Calculated properties

Within r²SCAN+rVV10, (cyclopentadienyl)tris(dimethylamido)hafnium adsorbed on a full inhibitor layer of butyltrihydroxysilane (bound by Si(nBu)(OH)3 + NH2* → SiC4H11O3* + NH3; 3.4 per nm²) on amorphous Si3N4 with 4.3 NH2 and 4.3 NH per nm² (1.16 nm² cell) (remark: one patch of a glass that a learned potential made; the slab has a lower form) is found to have a shortest distance from the molecule's H to an inhibitor's H of 2.13 Å, a height of the precursor's Hf above the undisturbed layer's top heavy atom of 1.5 Å and a net Bader charge of the adsorbed molecule of 0.03 e.
Measurements on BaAlGe (P-6m2) find a = 4.351, c = 5.14 Å (experimental lattice constant quoted from Evans et al.). BaAlGe (P-6m2) was studied in r2SCAN (remark: the lattice has imaginary phonons at 295 K in one or more functionals), where its lattice constant a equals 4.352 Å and its lattice constant c equals 5.208 Å.